We ran r²SCAN+D3(BJ) on Zr2ZnSi in Amm2 and found that its E_f is -0.71 eV per atom.
When ScNi5 intermetallic in P6/mmm, no. 191 is calculated with MACE-MPA-0 (machine-learned potential), the mean atomic volume is 12.9 Å³ per atom. Measurements on it find a volume of 12.34 Å³/atom (diffraction).
We ran BEEF-vdW on the manganese cobalt tungsten germanide Mn6Co6WGe5 in P-62m, no. 189 (far configuration) (remark: doubtful: the cell, or its vacuum, may be too small for this result) and found that its net spin magnetic moment per cell is 30.67 μ_B.
When the point defect Cu_Ni (4-fold site) in lanthanum ruthenium nickel silicide La2RuNi3Si4 in P-4m2, no. 115 (doped with 16.7% copper) is calculated with HSE06, the N(E) within ~0.4 eV of EF is 0.388 states/eV per atom.
When the point defect Cd_Ti (next to 9 Pd and 5 Ti) in Ti3Pd5 intermetallic in P4/mmm, no. 123 (doped with 8.33% cadmium) is calculated with r2SCAN, the N(E) within ~0.4 eV of EF is 0.622 states/eV per atom.
When the neutral point defect Va_Cr in barium niobium chromium oxide Ba3NbCr2O9 in P-3m1, no. 164 (30-atom supercell, referenced to the pure elements) is calculated with PBEsol, the E_f is 4.69 eV.
We ran r²SCAN+rVV10 on the neutral point defect Va_Se in a sheet of Ni5SiSe2 (32-atom supercell, referenced to the pure elements) and found that its E_f is 2.23 eV.
We ran r2SCAN on the neutral point defect Va_N (site 1 of 2) in Nb8CN3 in P-3m1, no. 164 (48-atom host supercell) and found that its N(E) within ~0.4 eV of EF is 0.498 states/eV per atom.
When the (11-20) Ti4InSiC2 surface in P-6m2, no. 187 (7.7 Å thick layer) is calculated with r²SCAN+SOC, the N(E) within ~0.2 eV of EF is 0.520 states/eV per atom.
When the neutral point defect Va_Cl (site 1 of 2) in sodium lithium iridium chloride Na2LiIrCl6 in R3, no. 146 (40-atom host supercell) is calculated with HSE06, the calculated largest eigenvalue gap in the neighborhood of the Fermi level is 2.811 eV, the calculated HOMO-LUMO energy gap ΔEHL is 2.811 eV, the net spin magnetic moment per cell is 1 μ_B and the maximum local spin moment is 0.711 μ_B.
We ran WC on a (1 1 0)-oriented surface of TaW2Mo intermetallic in P4mm, no. 99 (6.7 Å thick layer) (remark: doubtful: it includes the strain energy of another functional's geometry) and found that its E_surf is 3.46 J m⁻².
We ran PBEsol on the (110) surface of SrCaSn in F-43m (13.6 Å film) and found that its E_surf is 0.61 J m⁻².
When Si substituting for Sn in Ca2SnO4 in Pbam (1 in 4) is calculated with PBEsol, the substitutional energy is -2.03 eV.
We ran PBEsol on a (0 1 0)-oriented surface of lanthanum nickel oxide LaNiO3 in C2/c, no. 15 (10.9 Å thick layer) and found that its calculated bandgap is 0.00 eV. Measurements on bulk LaNiO3 (phase not stated) find a band gap of 0 eV (metallic, no gap).
We ran r2SCAN on the point defect Se_Ni in hexagonal perovskite BaNiO3 (substitution level 1/6) (remark: doubtful) and found that its substitutional energy is 1.27 eV.
When the (110) surface of V2MoFe in Fm-3m (8.3 Å film) is calculated with PBEsol, the E_surf is 3.12 J m⁻².